MgAgAs-type ErPtSb was studied in PBEsol, where its magnetic moment per atom equals 0.92 μ_B/atom. When Fe2CoSi (F-43m) is measured, the saturation moment per atom is 1.3 μB (polycrystal, 1.8 K, SQUID magnetometry). Within HISS, inverse Heusler Fe2CoSi in F-43m, No. 216 (remark: doubtful: the run may have ended in a false, metastable or unconverged electronic or spin state) is found to have a magnetic moment per atom of 1.74 μ_B/atom. Within HSE06, AgCu2GaO4 in I-42m is found to have a magnetic moment per atom of 0.25 μ_B/atom. Within TASK, Nb2MoCo in P4/mmm is found to have a magnetic moment per atom of 0.34 μ_B/atom.